Calculated properties

According to PET-OMAD-S (machine-learned potential), rock-salt YN (Fm-3m) has a B0 of 157 GPa.
At the PBEsol level, Sr2Si (Pnma) shows a B0 of 31 GPa.
Experiment gives LaAs (Fm-3m) a bulk modulus of 92 GPa. According to LDA, rock-salt LaAs has a B0 of 77 GPa.
At the PET-OMAD-S (machine-learned potential) level, tetragonal Ga2AlP3 (#119) shows a B0 of 80 GPa.
At the PET-OMAD-S (machine-learned potential) level, NaCl-type ZrB shows a B0 of 136 GPa.
According to PBEsol, tetragonal BAl2P2As (#119) has a B0 of 97 GPa.
At the PET-OMat-S (machine-learned potential) level, tetragonal IrCuAl2 (#123) shows a B0 of 169 GPa.
According to PBEsol, O3-NaRhO2 has a B0 of 129 GPa.
At the PBEsol level, rhombohedral ordered Ga0.5Al0.5N (#166) shows a B0 of 249 GPa.
According to PBEsol, hexagonal LaI3 (#176) has a B0 of 25 GPa.
At the PBEsol level, cubic Mg4Tl3Ag (#229) shows a B0 of 46 GPa.
According to LDA, HfPdPb (F-43m) has a B0 of 137 GPa.
In experiments on ZrH2 (body-centred tetragonal, I4/mmm) at ambient pressure, the bulk modulus is 119 GPa (powder, synchrotron X-ray diffraction in diamond anvil cell). At the PBEsol level, ε-ZrH2 (I4/mmm) (at 5 GPa) shows a B0 of 160 GPa.
In the lab, unstrained InP (zincblende, F-43m) shows a bulk modulus of 71.1 GPa (ultrasonic). According to PBEsol, zinc-blende InP (+1.5% uniaxial strain along [001]) has a B0 of 66 GPa.
According to PET-OMAD-S (machine-learned potential), cubic Na4H3I (#221) has a B0 of 17 GPa.
According to PBEsol, half-Heusler YNiBi has a B0 of 91 GPa.
Experiment gives CaCO3 (R-3c) a bulk modulus of 69 GPa (calcite, 298 K). At the PBEsol level, calcite CaCO3 (#167) shows a B0 of 81 GPa.
At the PBEsol level, tetragonal NbCo2Al (#123) shows a B0 of 210 GPa.
As measured, AlP (F-43m) has a bulk modulus of 95 GPa. At the PBEsol level, AlP (I-4m2) shows a B0 of 87 GPa.
In the lab, BeTe (F-43m) at ambient pressure shows a bulk modulus of 66.8 GPa. At the PBEsol level, B3 BeTe (at 6 GPa) shows a B0 of 84 GPa.
In the lab, CaSe (Fm-3m) shows a bulk modulus of 51 GPa. At the PBEsol level, NaCl-type CaSe shows a B0 of 52 GPa.
According to PBE, cubic ordered KI0.25Cl0.75 (#221) has a B0 of 14 GPa.
According to PET-OMAD-S (machine-learned potential), MgCu2-type BaPt2 has a B0 of 114 GPa.
At the PET-OMat-S (machine-learned potential) level, trigonal IrRhAg2 (#156) shows a B0 of 158 GPa.
According to PBEsol, monoclinic Cu3ScGa2O6 (#12) has a B0 of 158 GPa.
At the PET-OMat-S (machine-learned potential) level, cubic CuZnP (#216) shows a B0 of 89 GPa.
According to PET-OMat-S (machine-learned potential), hexagonal ordered Hg0.5Zn0.5S (#186) has a B0 of 57 GPa.
According to PBEsol, tetragonal SrAl4 (#139) has a B0 of 58 GPa.
According to SevenNet-l3i5 (machine-learned potential), NiAl5 (P4/mmm) has a B0 of 105 GPa.
According to PBEsol, TiRuRhAl (P4mm) has a B0 of 222 GPa.
At the PET-OMAD-S (machine-learned potential) level, NbW2 (I4/mmm) shows a B0 of 242 GPa.
At the PBEsol level, cubic YZnPb (#216) shows a B0 of 58 GPa.